Computed values

| Crystal | Space group | System | Theory | Remark | Result | observed |
|---|---|---|---|---|---|---|
| CoAgCu2 | R3m | (11-20)-oriented surface, 5.2 Å film | DFT-HSE06 | doubtful: it includes the strain energy of another functional's geometry | surface energy 1.1 J/m² | - |
| LiCa4B3N6 | Im-3m | - | DFT-r2SCAN | - | lattice constant a 7.096 Å | a = 7.115 Å (X-ray diffraction) |
| AlP | P42/mnm | (001) surface, 3.9 Å film | HISS | - | calculated band gap 3.5 eV | bulk AlP (F-43m): band gap 2.45 eV (300 K, indirect absorption edge) |
| Co4Al3Si | R3 | - | DFT-r2SCAN | - | density of states within about 0.4 eV of the Fermi level 0.722 states/eV per atom; energy of mixing from CoSi and CoAl in the P213 structure -20.41 meV/atom | - |